Computed values

PET-OMat-S (machine-learned potential) run on ScPtCuGa (F4̄3m, no. 216) finished: volume per atom = 15.8 A^3/atom
PBEsol run on La6CuAuAl6Si4 (P-62m) finished: volume per atom = 21.6 A^3/atom
vdW-DF2 run on BaMn₂Ge₂ (I4/mmm, no. 139), collinear AFM, moments changing sign from one (110) plane to the next finished: volume per atom = 24.1 A^3/atom
r²SCAN+D3(BJ) run on C₂₀H₂₈Se₄ (P1̄, no. 2) finished: volume per atom = 9.8 A^3/atom
r²SCAN run on TaWMo₂Si₂Ge₆ (Imm2, no. 44) finished: volume per atom = 14.9 A^3/atom
MACE-MPA-0 (machine-learned potential) run on HfV₂C₂ (Immm, no. 71) finished: volume per atom = 12.0 A^3/atom
MACE-MPA-0 (machine-learned potential) run on BiSb3S3Te3 (Imm2), at 6 GPa finished: volume per atom = 25.4 A^3/atom
rVV10 run on SnSe₂ (Pa3̄, no. 205) finished: volume per atom = 30.5 A^3/atom [experiment: SnSe2 (P-3m1): volume 25.73 Å³/atom (diffraction)]
PBEsol run on CuNiPt₂ (P1̄, no. 2) finished: volume per atom = 13.1 A^3/atom
PBEsol run on W₂Mo₃Ni (Cm, no. 8) finished: volume per atom = 14.9 A^3/atom
PET-OMat-S (machine-learned potential) run on Sr₂Ca₄SeTe₅ (C2/m, no. 12), -1% uniaxial strain parallel to [010] finished: volume per atom = 33.2 A^3/atom
LDA run on TiO (P6̄2m, no. 189) finished: volume per atom = 9.9 A^3/atom [experiment: TiO (Fm-3m): volume 9.11 Å³/atom (diffraction)]